Computed values

tetragonal NbTiC2 (space group P4/mmm, No. 123) by r2SCAN-L -> atomic volume 10.8 Å³ per atom
triclinic Zn2SiGePAs3 (space group P1, No. 1) by DFT (r2SCAN) -> atomic volume 21.3 Å³ per atom
tetragonal LuInV2O8 (space group I-4, No. 82) by r2SCAN+D3(BJ)-ATM -> atomic volume 11.1 Å³ per atom
monoclinic germania (space group C2/m, No. 12) by DFT (PBEsol) -> atomic volume 9.9 Å³ per atom [experiment: GeO2 (P42/mnm): volume = 9.22 Å³/atom (diffraction)]
AgBSe2 (space group I-42d) by DFT (PBEsol) -> atomic volume 18.6 Å³ per atom
ZrGa2-type TiAl2, under biaxial strain of -2% in the (100) plane by hybrid DFT (HSE06) -> atomic volume 15.2 Å³ per atom [experiment: unstrained TiAl2 (Cmmm): volume = 16.09 Å³/atom (diffraction)]
monoclinic Cd3HgZn2TeSe5 (space group Cm, No. 8) by optPBE-vdW -> atomic volume 29.2 Å³ per atom
trigonal CaEr2S3 (space group P-3m1, No. 164) by PET-OMat-S (machine-learned potential) -> atomic volume 21.2 Å³ per atom
hexagonal LaPdSn (space group P-6m2, No. 187) by BEEF-vdW -> atomic volume 25.8 Å³ per atom
AgCuGa2Se4 (space group I-4), at 4 GPa by DFT (r2SCAN) -> atomic volume 22.1 Å³ per atom
trigonal Na3H2F (space group P-3m1, No. 164) by DFT (LDA) -> atomic volume 12.1 Å³ per atom
SrIrCuZn (space group R3m), -1% uniaxial strain along [1-100] by hybrid DFT (HSE06) -> atomic volume 21.4 Å³ per atom
monoclinic Cs4AuCuAs2 (space group C2/m, No. 12) by MS1 -> atomic volume 37.1 Å³ per atom
orthorhombic Pt2CuGa (space group Pmmm, No. 47) by DFT (r2SCAN) -> atomic volume 13.9 Å³ per atom
orthorhombic Ti6NbMo2Ni3 (space group Cmmm, No. 65) by DFT (r2SCAN) -> atomic volume 14.8 Å³ per atom
tetragonal Al5P3As2 (space group I-4m2, No. 119) by GFN1-xTB (tight binding) -> atomic volume 21.5 Å³ per atom